Calculated properties

According to EV93, Ag2CuNi in Cmm2 (superlattice with 2/2 periodicity) has an average DOS within approximately ±0.4 eV of the Fermi level of 0.648 states/eV per atom.
According to rVV10+SOC, YbPd2Pt in P4/mmm has an average DOS within approximately ±0.4 eV of the Fermi level of 3.311 states/eV per atom.
At the r²SCAN level, AgHgAl2O4 in P-6m2 shows an average DOS within approximately ±0.4 eV of the Fermi level of 0.301 states/eV per atom.
According to WC, HfTiZnN in P2/c (superlattice with 2/2 periodicity) has an average DOS within approximately ±0.4 eV of the Fermi level of 0.500 states/eV per atom.
According to LDA, Pd6SeS in Amm2 (superlattice with 1/1 periodicity) has an average DOS within approximately ±0.4 eV of the Fermi level of 0.578 states/eV per atom.
At the PBEsol level, GdAl2 in P6/mmm shows an average DOS within approximately ±0.4 eV of the Fermi level of 0.549 states/eV per atom, a spin polarization near EF of -31.28 % and a largest on-site spin moment of 6.840 μB.
At the LAK level, CoSi in Pnma shows an average DOS within approximately ±0.4 eV of the Fermi level of 0.438 states/eV per atom.
At the BLYP level, Mg4Co2Zn3Cd3 in R-3m (superlattice with 1/1 periodicity) shows an average DOS within approximately ±0.4 eV of the Fermi level of 0.523 states/eV per atom, a spin polarization near EF of -9.46 % and a largest on-site spin moment of 0.458 μB.
At the PBEsol level, SrIrRhB2 in P2/c (superlattice with 2/2 periodicity) shows an average DOS within approximately ±0.4 eV of the Fermi level of 0.210 states/eV per atom.
According to AM05, Pd2CuNiIn4Bi2 in P3m1 (superlattice with 2/2 periodicity) has an average DOS within approximately ±0.4 eV of the Fermi level of 0.455 states/eV per atom.
According to PBEsol, TiWCoAg in Pm has an average DOS within approximately ±0.4 eV of the Fermi level of 0.769 states/eV per atom and a highest Γ-point phonon frequency of the simulation cell of 316.6 cm^-1.
At the r²SCAN level, Rh4Cu in I4/mmm shows an average DOS within approximately ±0.4 eV of the Fermi level of 1.268 states/eV per atom.
According to mBEEF, 1T-PdSe2 in P-3m1 has an average DOS within approximately ±0.4 eV of the Fermi level of 0.351 states/eV per atom.
At the optB86b-vdW level, VPt in P4/mmm shows an average DOS within approximately ±0.4 eV of the Fermi level of 0.858 states/eV per atom.
Experiment gives CrB2 (P6/mmm) an ordered moment of 0.5 μB (hexagonal C32 (AlB2-type), single crystal, for Cr, neutron scattering). According to LDA, AlB2-type CrB2 in P6/mmm has an average DOS within approximately ±0.4 eV of the Fermi level of 0.866 states/eV per atom, a largest on-site spin moment of 0.000 μB and a spin polarization near EF of 36.53 %.
According to OFR2, VMoWSi3C6 in P3m1 (superlattice with 1/1 periodicity) has an average DOS within approximately ±0.4 eV of the Fermi level of 0.430 states/eV per atom.
At the PBEsol level, RuSi2 in P4/mmm shows an average DOS within approximately ±0.4 eV of the Fermi level of 0.295 states/eV per atom.
At the vdW-DF level, TaIr5 in Cmmm shows an average DOS within approximately ±0.4 eV of the Fermi level of 0.669 states/eV per atom.
According to MS-PBEl, LuNi2Sb in P6_3/mmc has an average DOS within approximately ±0.4 eV of the Fermi level of 0.575 states/eV per atom.
According to LDA, Fe3Ni3C2 in P321 (1 + 1 superlattice) has an average DOS within approximately ±0.4 eV of the Fermi level of 1.081 states/eV per atom, a spin polarization near EF of -24.70 % and a largest on-site spin moment of 1.153 μB.
According to HSE06, Cu6InSn in P4/nmm (superlattice with 2/2 periodicity) has an average DOS within approximately ±0.4 eV of the Fermi level of 0.211 states/eV per atom, a shear modulus (VRH average) of 32.45 GPa, a modulus of elasticity (Hill average) of 88.48 GPa and a Poisson's ratio (Voigt–Reuss–Hill average) of 0.363.
According to PBEsol, B11 TiAu in P4/nmm has an average DOS within approximately ±0.4 eV of the Fermi level of 0.587 states/eV per atom.
At the r²SCAN level, MoAl5 in P6_322 shows an average DOS within approximately ±0.4 eV of the Fermi level of 0.183 states/eV per atom.
At the r²SCAN level, HfTiFe8Zn2 in P-4m2 (superlattice with 2/2 periodicity) (remark: doubtful) shows an average DOS within approximately ±0.4 eV of the Fermi level of 0.711 states/eV per atom and a spin polarization near EF of -30.86 %.
At the r²SCAN+SOC level, Hf4ZrTiN2 in Cmmm (superlattice with 1/1 periodicity) shows an average DOS within approximately ±0.4 eV of the Fermi level of 0.557 states/eV per atom.
According to PBEsol, HfZrNi2Au2Si4 in P-4m2 (superlattice with 2/2 periodicity) has an average DOS within approximately ±0.4 eV of the Fermi level of 0.374 states/eV per atom.
At the MS2 level, Ta6GaPt in Pm-3 shows an average DOS within approximately ±0.4 eV of the Fermi level of 1.086 states/eV per atom.
At the HSE06 level, PtAuAl in Cmmm (1 + 1 superlattice) shows an average DOS within approximately ±0.4 eV of the Fermi level of 0.241 states/eV per atom, a shear modulus (VRH average) of 39.12 GPa, a modulus of elasticity (Hill average) of 109.0 GPa, a Poisson's ratio (Voigt–Reuss–Hill average) of 0.392, a polycrystalline longitudinal elastic wave velocity vl of 3.841 km/s and an isotropic aggregate VS of 1.617 km/s.
At the PBEsol level, HgZn2SeTe2 in C222 shows an average DOS within approximately ±0.4 eV of the Fermi level of 0.050 states/eV per atom.
At the r²SCAN level, Sc4CuAuZnAl in P3m1 (superlattice with 3/3 periodicity) shows an average DOS within approximately ±0.4 eV of the Fermi level of 0.712 states/eV per atom.
At the PBEsol level, SrCaNi2Sn2Ge4 in Amm2 (1 + 1 superlattice) shows an average DOS within approximately ±0.4 eV of the Fermi level of 0.359 states/eV per atom.
At the SOGGA level, Ti2ZnN MAX phase shows an average DOS within approximately ±0.4 eV of the Fermi level of 0.534 states/eV per atom.